Computed values

- Ba2Bi2Gd5Te5 in #139, (001) slab: r²SCAN surface energy 0.27 J/m2
- Ni2Sb in P4/nmm: r²SCAN density 9.22 g/cm³, energy above competing phases 49 meV/atom, states at Fermi level 0.78 per eV per atom
- AlNi4Pd5Ti2 in #123: LDA bulk modulus 224 GPa
- AlO3Y in #57, (010) slab, against: GaAs: band alignment (HSE06, as a correction to r2SCAN) (remark: about 0.7 eV less on a face of like energy) barrier for holes from GaAs by HSE06 2.58 eV, limiting barrier from GaAs by HSE06 at the most stable face 2.58 eV
- Cu3NiO6 in #164: r²SCAN formation energy -0.63 eV/atom
- GeO4Ti in #13: r2SCAN, at 300 K with vibrations volume at 300 K with vibrations by r2SCAN 9.79 Å³ per atom
- O6PdZn4 in #12: HSE06 calculated band gap 2.84 eV
- γ-Li3O4V: r2SCAN+U volume 10.7 Å³/atom [measured: Li3O4V (Pmn21): volume 10.65 Å³/atom (diffraction)]
- CaNi4Yb in #216: r²SCAN formation energy -0.21 eV/atom
- Ba5OTl3 in #129: r²SCAN largest atomic moment 0.39 μB, magnetisation 0.00 T, size of the spin polarisation at Fermi level 0.00 %, lead of parallel spins over the best other order -29 meV per magnetic atom
- C9La4 in #161: r²SCAN magnetic moment 0.00 μB/atom
- AlBeGa4Ir6 in #4, (10-2) slab: r²SCAN work function 4.91 eV